{"formula": "rock salt EuSe", "sg": "Fm-3m, #225", "xc": "PBE0", "m_spin(Eu) [μB]": 6.92, "expt.": "ordered moment = 6.96 μB (NaCl type, for Eu, extrapolated to 0 K)"}
{"formula": "lanthanum orthoferrite (LaFeO3)", "xc": "BEEF-vdW", "lattice parameter a [angstrom]": 5.676, "lattice parameter b [angstrom]": 7.934, "c lattice constant [angstrom]": 5.587, "expt.": "a = 5.566, b = 7.854, c = 5.554 Å (orthorhombic perovskite, ceramic, 300 K, Pnma setting, powder XRD, on the paper's own axes)"}
{"formula": "NaCl-type CsF", "case": "on the r2SCAN structure", "xc": "HISS", "calculated direct band gap [eV]": 8.37}
{"formula": "cubic NaBrO3", "sg": "P213, #198", "xc": "RPBE", "static k value": 7.0, "expt.": "static permittivity = 5.7 (298 K, at 1 kHz, constant stress)"}
{"formula": "KSb", "sg": "P21/c", "xc": "revPBE", "volume per atom [Å^3/atom]": 42.1, "expt.": "volume = 37.39 Å³/atom (diffraction)"}
{"formula": "MgO", "sg": "Fm-3m", "xc": "revPBE", "electronic dielectric constant": 3.25, "expt.": "electronic permittivity = 2.95 (table mostly at 300 K)"}
{"formula": "Na2Te", "sg": "Fm-3m", "case": "on the r2SCAN+rVV10 structure", "xc": "HISS", "calculated band gap [eV]": 3.26}
{"formula": "defect stannite HgIn2Te4", "xc": "revPBE", "aggregate shear modulus [GPa]": 11.0, "polycrystalline Young's modulus E [GPa]": 27.4, "isotropic Poisson's ratio": 0.242, "C11 [GPa]": 28.4, "C12 [GPa]": 16.7, "C13 [GPa]": 11.3, "expt.": "C11 = 43.1 GPa (defect stannite, single crystal, ultrasonic pulse superposition), C12 = 25.4 GPa (defect stannite, single crystal, 77 K or room temperature, ultrasonic pulse superposition), C13 = 21.8 GPa (defect stannite, single crystal, 77 K, ultrasonic)"}
{"formula": "hauerite (MnS2)", "sg": "Pa-3, #205", "xc": "r2SCAN", "lattice parameter a [angstrom]": 6.057, "expt.": "a = 6.11 Å (pyrite)"}
{"formula": "2H-ZnS", "case": "on the r2SCAN structure", "xc": "G0W0@HSE06", "calculated direct band gap [eV]": 4.03, "expt.": "band gap = 3.91 eV (2H, 2 K, gap at Gamma)"}
{"formula": "vysotskite (PdS)", "sg": "P42/m, #84", "xc": "r2SCAN", "ΔH_f [eV/atom]": -0.46, "expt.": "formation enthalpy = -75 kJ/mol, or -0.389 eV/atom"}
{"formula": "wittichenite BiCu3S3", "xc": "r²SCAN0", "volume per atom [Å^3/atom]": 19.6, "expt.": "volume = 19.26 Å³/atom (diffraction)"}
{"formula": "monoclinic KYbSiS4", "sg": "P21, #4", "xc": "BLYP", "lattice parameter a [angstrom]": 6.650, "lattice parameter b [angstrom]": 6.843, "c lattice constant [angstrom]": 8.806, "β angle [°]": 106.02, "expt.": "a = 6.316, b = 6.557, c = 8.571 Å (single crystal, 298 K, single-crystal X-ray diffraction, on the paper's own axes)"}
{"formula": "monoclinic Fe4Al13", "xc": "PBE", "lattice parameter a [angstrom]": 15.431, "lattice parameter b [angstrom]": 8.030, "c lattice constant [angstrom]": 12.429, "β angle [°]": 107.69, "expt.": "a = 15.495, b = 8.084, c = 12.491 Å (monoclinic, powder XRD, on the paper's own axes)"}
{"formula": "L21 Ni2TiIn", "xc": "rVV10", "magnetization M [μB/atom]": 0.00}
{"formula": "rock-salt BaTe", "sg": "Fm-3m", "xc": "PBE+D3", "lattice parameter a [angstrom]": 6.968, "expt.": "a = 6.986 Å (NaCl type)"}
{"formula": "MgGa2S4", "sg": "C2/c", "xc": "PBE", "calculated direct band gap [eV]": 1.97}
{"formula": "tetragonal Ni2B", "sg": "I4/mcm, #140", "xc": "PBE", "volume per atom [Å^3/atom]": 8.8, "expt.": "volume = 8.82 Å³/atom (diffraction)"}
{"formula": "alpha-FeP4", "sg": "P21/c, #14", "case": "on the r2SCAN structure", "xc": "PBE0", "calculated band gap [eV]": 2.72, "expt.": "band gap = 0.32 eV (monoclinic, 300 K, thermal gap, twice the resistivity activation energy, resistivity vs temperature)"}
{"formula": "cubic Zr3Al", "sg": "Pm-3m, #221", "xc": "r²SCAN+D3", "volume per atom [Å^3/atom]": 20.6, "expt.": "volume = 21.18 Å³/atom (diffraction)"}
{"formula": "tetragonal Na3PS4", "xc": "PBE0", "ΔH_f [eV/atom]": -0.99}
{"formula": "spinel CuRh2S4", "sg": "Fd-3m", "xc": "HSE06", "Debye temperature (Θ_D) [K]": 288}
{"formula": "tetragonal EuIrGe3", "sg": "I4mm, #107", "xc": "HSE06", "magnetization M [μB/atom]": 1.39, "expt.": "saturation moment per atom = 1.4 μB (single crystal, in a saturating field, high-field magnetization)"}
{"formula": "CsCl-type YAg", "xc": "B3LYP", "ΔH_f [eV/atom]": -0.40, "expt.": "formation enthalpy = -53.6 kJ/mol, or -0.278 eV/atom"}
{"formula": "orthorhombic Ag4V2O7", "sg": "Pbca, #61", "case": "on the r2SCAN structure", "xc": "B3LYP", "remark": "it relaxed far from the starting structure", "calculated direct band gap [eV]": 3.11}
{"formula": "tetragonal Sc2Co", "sg": "I4/mcm, #140", "xc": "vdW-DF3-opt2", "m_spin(Sc) [μB]": 0.00, "m_spin(Co) [μB]": 0.00}
{"formula": "orthorhombic CaGa2O4", "sg": "Pna21, #33", "xc": "RPBE", "electronic dielectric constant": 3.48}
{"formula": "trigonal Rb3Sb2Br9", "sg": "P-3m1, #164", "xc": "HSE06", "calculated direct band gap [eV]": 2.52, "expt.": "optical gap = 2.48 eV (at an unstated temperature)"}
{"formula": "orthorhombic AlO(OH)", "sg": "Pmn21, #31", "xc": "r2SCAN", "ΔH_f [eV/atom]": -2.48, "expt.": "AlO(OH) (boehmite, Cmcm): formation enthalpy = -996.4 kJ/mol (298.15 K)"}
{"formula": "calcite-type GaBO3", "xc": "r²SCAN+rVV10", "calculated band gap [eV]": 5.10}
{"formula": "C40 TaSi2", "sg": "P6422", "xc": "PBE0", "magnetization M [μB/atom]": 0.00}
{"formula": "ceria (CeO2)", "xc": "PBEsol", "volume per atom [Å^3/atom]": 13.1, "expt.": "volume = 13.19 Å³/atom (295 K, diffraction)"}